Simulation summary

HSE06 predicts that Rb2PdSe2 in Immm has a computed least direct gap of 2.45 eV.
HSE06 gives BiCdO2I in Cmc21 a computed least direct gap of 3.58 eV. In experiments on BiCdO2I (alloy, I4/mmm), the band gap is 2.52 eV (nanostructure, optical absorption edge).
r²SCAN+rVV10 predicts that Sr3PbSe4 in I4/mmm has a computed least direct gap of 1.93 eV.
HSE06 predicts that BaCuScS3 in Cmcm has a computed least direct gap of 2.04 eV, a density of 4.43 g/cm³ and an energy above competing phases of -60 meV/atom. As measured, it has an optical gap of 2.06 eV (at an unstated temperature, by diffuse reflectance, on a powder).